DFT results

[DFT (PBE)] Hf₂Ge (I4/mcm), neutral vacant hafnium site (Va_Hf), in-plane strain: -2% biaxial, plane: (001), cell size: 24 atoms, μ_Ge at the Ge-rich limit: defect formation enthalpy ΔH_f = 2.76 eV
[DFT (PBEsol)] ordered Mg₀.₂Zn₀.₈O (I4̄m2), aluminum atom occupying a zinc lattice site (Al_Zn) (site 2 of 2), 25% Al substitution: theoretical largest eigenvalue gap in the neighborhood of the Fermi level = 0.701 eV, theoretical E_LUMO − E_HOMO = 0.000 eV; vs measured: Mg0.2Zn0.8O (wurtzite, P63mc): band gap 3.58 eV (film, 300 K, UV-Vis transmittance and reflectance)
[PET-OMAD-S (machine-learned potential)] LiInO (Cmmm), lead atom occupying an indium lattice site (Pb_In), 1 in every 8, with -0.8% equibiaxial strain parallel to (110) in the ordered crystal's frame: substitutional energy = 0.42 eV
[DFT (PBE)] ordered PbS₀.₅Se₀.₅ (Pmn2₁), (100) surface plane, film 8.6 angstroms in thickness: E_vac − E_VBM = 4.48 eV
[SevenNet-0 (machine-learned potential)] Sn₂Zr₂S₅Se₃ (Cm), phosphorus atom occupying a sulfur lattice site (P_S) (site 2 of 3), site fraction 1/10: substitutional energy = 1.39 eV
[PET-OMat-S+D3(BJ) (machine-learned potential)] InGaSeTe (P3m1), Ge substituting for Ga (next to 1 In and 3 Te), 1 in 8: substitutional energy = 0.86 eV
[r²SCAN+D3(BJ)] rock-salt magnesium sulfide (Fm3̄m), (110) surface plane, film 7.3 angstroms in thickness (remark: doubtful: it includes the strain energy of another functional's geometry): surface energy = 1.18 J/m²
[DFT (PBE)] Al₂ZnNi (P2₁/m), (100) surface plane, film 6.2 angstroms in thickness: electron work function = 4.10 eV